Calculated properties

compound & space group & system & method & remark & computed direct band gap [eV] & observed \\
\hline
monoclinic ZnSiO3 & C2/m & at 6 GPa & HSE06@PBE & - & 4.636 & - \\
Mg2CdHgTe4 & Cm & -0.75% biaxial strain in the (001) plane & RPBE & - & 1.040 & - \\
orthorhombic GeSi9 & Imm2 & - & GGA-PBEsol & - & 0.644 & - \\
wurtzite GaN & - & +0.5% biaxial strain in the (0001) plane & HSE06@PBE & - & 3.169 & unstrained GaN (wurtzite, P63mc): band gap = 3.42 eV \\
monoclinic SnGeSSe & P21/m & -1% biaxial strain in the (001) plane & HSE06@PBE & - & 1.227 & - \\
monoclinic In2PAs & Pm & +1% biaxial strain in the (001) plane & GGA-PBEsol & doubtful: the gap is so narrow that the bands may be crossed or inverted & 0.036 & - \\
tetragonal Cs2LiBiBr6 & P4/mmm & on the lattice of Cs2LiBiI6 & HSE06@PBE & - & 2.012 & - \\
trigonal MgZn2O3 & P3m1 & -3% biaxial strain in the (0001) plane & PBE+D3 & - & 1.220 & MgZn2O3 (alloy, P63mc): band gap = 3.99 eV (film, optical transmission) \\
ScAlN2 & R-3m & - & GGA-PBE & - & 2.584 & - \\
cubic GaAs & F-43m & on the lattice of GaP & GGA-PBEsol & - & 1.353 & unstrained GaAs (F-43m): band gap = 1.43 eV (bulk) \\
hexagonal delafossite CuScO2 & - & -2% biaxial strain in the (0001) plane & GW (G0W0 from PBE) & - & 3.505 & unstrained CuScO2 (3-layer polytype, R-3m): optical gap = 3.88 eV (powder, UV-vis absorption spectra) \\
monoclinic AlBN2 & Pm & - & GW (G0W0 from PBE) & - & 4.407 & - \\
cubic ZrO2 & - & - & DFT-LDA & - & 3.777 & ZrO2 (monoclinic, P21/c): smallest direct gap = 5.3 eV (electron energy loss spectroscopy) \\
zinc-blende ZnS & F-43m & at 3 GPa & PW91 & - & 2.119 & ZnS (sphalerite, F-43m) at ambient pressure: band gap = 3.6 eV (at Γ) \\
tetragonal Sn3GeO8 & I-42m & at 10 GPa & PBE0 & - & 4.019 & - \\
tetragonal SnHfO4 & P-421m & -3% uniaxial strain along [110] & rev-vdW-DF2 & - & 2.721 & - \\
cubic ZrPtGe & F-43m & at 6 GPa & PBE0 & - & 3.269 & - \\
CdCl2 & - & sheet & GGA-PBEsol & - & 3.992 & - \\
rutile (TiO2) & - & +1.2% biaxial strain in the (100) plane & GGA-PBEsol & - & 1.835 & unstrained TiO2 (rutile, P42/mnm): smallest direct gap = 3.2 eV \\
InAlO3 & R3c & +2% biaxial strain in the (0001) plane, other dimensions held & HSE06@PBE & - & 3.773 & - \\
Y2Se2HI & Pmm2 & - & GW (G0W0 from LDA) & doubtful: the step to a band edge, which was taken from another method's bands, may not hold here & 1.059 & - \\
trigonal In3P2As & P3m1 & -1.5% biaxial strain in the (0001) plane, other dimensions held & HSE & - & 1.101 & - \\
trigonal K3Cl2Br & P-3m1 & +2% biaxial strain in the (0001) plane & GW (G0W0 from PBE) & - & 7.290 & - \\
h-BN & P63/mmc & at 3 GPa & HSE & - & 4.544 & BN (hexagonal layered, P63/mmc): smallest direct gap = 6.36 eV (film, 300 K, photocurrent excitation spectroscopy) \\
rhombohedral In6AlP5As2 & R3m & +1.5% biaxial strain in the (0001) plane & LAK & - & 1.298 & - \\
MgCd3O4 & P3m1 & - & HSE06@PBE & - & 1.443 & - \\
Ge3Si3N8 & P-6 & -1% uniaxial strain along [0001] & HSE06@PBE & - & 4.393 & - \\
GaS & - & sheet & HSE06@PBE & - & 3.572 & - \\
Mg3Al2N4 & C2/c & +3% uniaxial strain along [001], other dimensions held & vdW-DF & - & 2.690 & - \\
BiSb3Te6 & - & sheet & HSE & - & 1.253 & - \\
rock-salt LiCl & Fm-3m & -1% biaxial strain in the (001) plane & WC & - & 6.396 & unstrained LiCl (rock salt, Fm-3m): band gap = 9.4 eV (mostly low-temperature values) \\
orthorhombic Cd4Se2STe & Pmm2 & +1.5% uniaxial strain along [100] & HSE06@PBE & - & 1.160 & - \\